[GGA-PBE] luzonite-type InGa3As4: volume = 25.2 Å³/atom
[RPBE] D022 TaAl3: volume = 16.3 Å³/atom; vs observed: volume 15.75 Å³/atom (293 K, diffraction)
[GGA-PBE] trigonal TaNb2N3 (space group P-3m1, no. 164), at 7.5 GPa: volume = 10.6 Å³/atom
[PET-OMat-S (machine-learned potential)] orthorhombic Zn2SeTe (space group Pmc21, no. 26), Pm order with 67% unlike pairs: volume = 26.5 Å³/atom
[DFT-LDA] trigonal SnReS2Se2 (space group P3m1, no. 156): volume = 20.1 Å³/atom
[DFT-LDA] AgCo2Al6 (space group P4/mmm), at 4 GPa: volume = 15.0 Å³/atom
[PET-OMat-S+D3(BJ) (machine-learned potential)] hexagonal PbSi4C7 (space group P-6, no. 174), at 3 GPa: volume = 12.4 Å³/atom
[r²SCAN] GeSiO4 (space group P312): volume = 16.5 Å³/atom
[DFT-LDA] PbTiO3 (space group P4mm), +3.6% biaxial strain in the (001) plane: volume = 12.4 Å³/atom; vs observed: unstrained PbTiO3 (P4mm): volume 12.68 Å³/atom (298 K, diffraction)
[Tersoff (force field)] monoclinic GeSi4 (space group C2/m, no. 12), +2% uniaxial strain along [010]: volume = 20.7 Å³/atom
[r²SCAN] tetragonal Ba2Sn2O5Te (space group I422, no. 97), at 2 GPa: volume = 17.5 Å³/atom
[revTPSS] tetragonal GeSi3 (space group P-4m2, no. 115): volume = 20.8 Å³/atom
[SevenNet-0 (machine-learned potential)] monoclinic Te (space group C2/m, no. 12) (remark: doubtful): volume = 32.7 Å³/atom; vs observed: Te (P3121): volume 33.94 Å³/atom (diffraction)
[GGA-PBEsol] Ga5AlAs6 (space group P3m1), -1.2% biaxial strain in the (0001) plane: volume = 22.3 Å³/atom
[PET-MAD-S 1.6 (machine-learned potential)] TaSbO5 (space group Cmmm), at 20 GPa: volume = 15.6 Å³/atom
[GGA-PBEsol] tetragonal GeO2 (space group I4/mmm, no. 139): volume = 21.4 Å³/atom; vs observed: GeO2 (P42/mnm): volume 9.22 Å³/atom (diffraction)